| Formula | Symmetry | System | Functional | Remark | Result | measured |
|---|---|---|---|---|---|---|
| ilmenite-type LiNbO3 | - | boron atom occupying a lithium lattice site (BLi), 25% B-doped | PBEsol | doubtful: the cells may differ in a second way, such as a distortion that only some of them made, so their differences needn't come from the stated change | theoretical largest Eg near the Fermi energy 2.393 eV; theoretical E_LUMO − E_HOMO 0.682 eV | undoped LiNbO3 (R3c): band gap = 4.0 eV (approximate value) |
| Sr2SiO4 | Fddd, no. 70 | (001) slab, 12.9 Å thick film | HISS | doubtful: it includes the strain energy of another functional's geometry | surface energy per unit area 0.78 J/m^2 | - |
| WRu2Zn | P4/mmm, no. 123 | - | optB88-vdW | - | DOS within ~0.2 eV of EF 0.541 states/eV per atom; mean magnitude of the group velocity on the Fermi surface 3.818 10⁵ m/s | - |
| MgZn3Cd2S4Se2 | P1, no. 1 | - | PBEsol | - | average volume per atom 22.5 A^3/atom | - |
| KH2N | P2_12_12, no. 18 | neutral vacancy on the hydrogen sublattice (VH), 32-atom host supercell, chemical potentials taken from the elemental phases | HSE06 | doubtful: it includes the strain energy of another functional's geometry | formation energy 2.33 eV | - |
| Ca3Mg4Sc | P4/mmm | - | PBEsol | - | bulk modulus B 31 GPa | - |
| Zr5S8 | R-3m, no. 166 | chlorine atom occupying a sulfur lattice site (ClS) (4-fold site), substitution level 1/32 | r²SCAN | doubtful: the cells may differ in a second way, such as a distortion that only some of them made, so their differences needn't come from the stated change | substitution energy 0.12 eV | - |
| Ca2MgO3 | P-3m1 | (11-20) surface, 6.5 Å film | PBEsol | - | ionization energy 3.98 eV | - |
| Fe16InGa | C2/m, no. 12 | - | PBEsol+DMFT | - | maximum PM-phase persistent d-shell moment 1.951 μ_B; largest unscreened (instantaneous) d-shell local moment 2.421 μ_B | - |
| ScPd2Sn | - | film with its surfaces parallel to the (10-10) planes, film thickness ~12 Å, plane indexed on the ordered lattice | PBEsol | - | E_vac − EF 3.90 eV | - |
| Au4Sn | I4/m, no. 87 | - | PET-OMat-S (machine-learned potential) | - | average volume per atom 19.2 A^3/atom | - |
| Mg9In2Al | P4/mmm, no. 123 | neutral magnesium antisite on the indium site (MgIn), 48-atom host supercell, chemical potentials taken from the elemental phases | LDA | doubtful: it includes the strain energy of another functional's geometry | formation energy 0.53 eV | - |
| La2AlSi | Pmc2_1, no. 26 | neutral vacancy on the lanthanum sublattice (VLa) (15-fold site), 32-atom host supercell, chemical potentials taken from the elemental phases | HSE06 | doubtful: it includes the strain energy of another functional's geometry | formation energy 3.15 eV | - |
| Ga4AlP4As | I-4m2 | (100) surface, 7.8 Å film | HSE12 | doubtful: it includes the strain energy of another functional's geometry | surface energy per unit area 0.86 J/m^2 | - |
| LaAuGe | P-6m2, no. 187 | - | r²SCAN | - | average volume per atom 24.1 A^3/atom | LaAuGe (P63mc): volume = 23.45 Å³/atom (diffraction) |
| NbV2W9 | Immm, no. 71 | - | r²SCAN | - | DOS within ~0.4 eV of EF 0.426 states/eV per atom; G_VRH 124.9 GPa; aggregate Young's modulus Y (VRH) 327.2 GPa; isotropic Poisson ratio (VRH) 0.310; polycrystalline longitudinal sound velocity 5.258 km s⁻¹; aggregate shear-wave velocity VS 2.759 km s⁻¹ | - |